Computed values

formula, space group, case, measured, method, remark, bulk modulus [GPa]
Na3Ag2F5, R-3m, -, -, SevenNet-l3i5 (machine-learned potential), -, 49
TiTaGe2, "Pmm2, #25", -, -, PET-OMAD-S (machine-learned potential), -, 149
Ba2CaMoO6, I4/m, -, -, GGA-PBE, -, 110
Nb2S5, "I4/mmm, #139", -, -, GFN1-xTB (tight binding), -, 53
MnAu, "Pm-3m, #221", -, -, PET-OMat-S (machine-learned potential), not the ground state, 104
SnGe3Se4, "Cm, #8", -, -, SevenNet-l3i5 (machine-learned potential), -, 35
Hg2ZnS2Se, "P3m1, #156", in the Cd2ZnS2Se lattice, -, GGA-PBE, -, 57
HgZn3S2Te2, "P3m1, #156", -, -, Stillinger-Weber (force field), -, 80
face-centered cubic Co, -, -, bulk modulus = 182 GPa (300 K), GGA-PBE, -, 205
A-site-ordered spinel CuInCr4S8, -, -, -, MACE-MPA-0 (machine-learned potential), -, 82
Fe5Co2, "Fmmm, #69", -, -, EAM (force field), -, 179
Al4P3As, "Amm2, #38", in the Ga4P3As lattice, -, GGA-PBEsol, -, 88
Hg2CdTe3, "P3m1, #156", -, -, Stillinger-Weber (force field), -, 42
Au2BrF, "I41md, #109", -, -, PBE+D3(BJ), -, 24
Mn6PtNiN2, "P4/mmm, #123", -, -, PET-OMat-S (machine-learned potential), -, 80
CdZnSn2O6, "R3, #146", -, -, SevenNet-0 (machine-learned potential), -, 132
In4Ga3As7, R3m, -, -, PET-OMat-S (machine-learned potential), -, 51
Mo2SSe3, P-3m1, -, -, PBE+D3(BJ), -, 57
TiRu, Pm-3m, on the lattice of HfRu, -, optB88-vdW, -, 103
ZrPdSn, F-43m, -, -, optB88-vdW, -, 115
SrCaSTe, "R3m, #160", -, -, MACE-MPA-0 (machine-learned potential), -, 41
B20 CoGe, "P213, #198", -, -, PET-OMAD-S (machine-learned potential), -, 174
CdZnSi2O6, "R3, #146", -, -, SevenNet-l3i5 (machine-learned potential), -, 117
Ba3Fe2O6, I4/mmm, -, -, rigid-ion Morse (force field), -, 96
TaTiN2, "P-6, #174", -, -, PET-OMat-S (machine-learned potential), -, 257
CdHgZn2Te4, "Cm, #8", -, -, Stillinger-Weber (force field), -, 48
RhCo2Ag, "P3m1, #156", -, -, PET-OMat-S (machine-learned potential), -, 160
pyrite-type RuSe2, -, -, -, PET-OMat-S (machine-learned potential), -, 140
HfSnGe2O8, "Cmmm, #65", -, -, SevenNet-0 (machine-learned potential), -, 199
CdNiSi2O6, "C2/c, #15", -, -, PET-OMat-S (machine-learned potential), -, 96
Mo4S3Se2Te3, "Pm, #6", -, -, PET-OMAD-S+D3(BJ) (machine-learned potential), -, 70
In4NPAs2, "Cm, #8", -, -, PET-OMAD-S (machine-learned potential), -, 66